DFT results

* Ca4Zn3HgAs4 (space group P1): MACE-MPA-0 (machine-learned potential) (remark: without LO-TO splitting) top optical phonon 189 cm⁻¹
* Y3Ru2Ni (space group P4/mmm), -1% biaxial strain in the (110) plane: r²SCAN (remark: without LO-TO splitting) top optical phonon 226 cm⁻¹
* MgCd2Zn2S5 (space group Imm2): PET-OMat-S (machine-learned potential) (remark: without LO-TO splitting) top optical phonon 373 cm⁻¹
* gadolinium indate (space group R-3c): HSE06 (remark: without LO-TO splitting) top optical phonon 656 cm⁻¹ [experimental value: GdInO3 (P63cm): highest zone-centre phonon 607 cm⁻¹ (powder, Raman scattering)]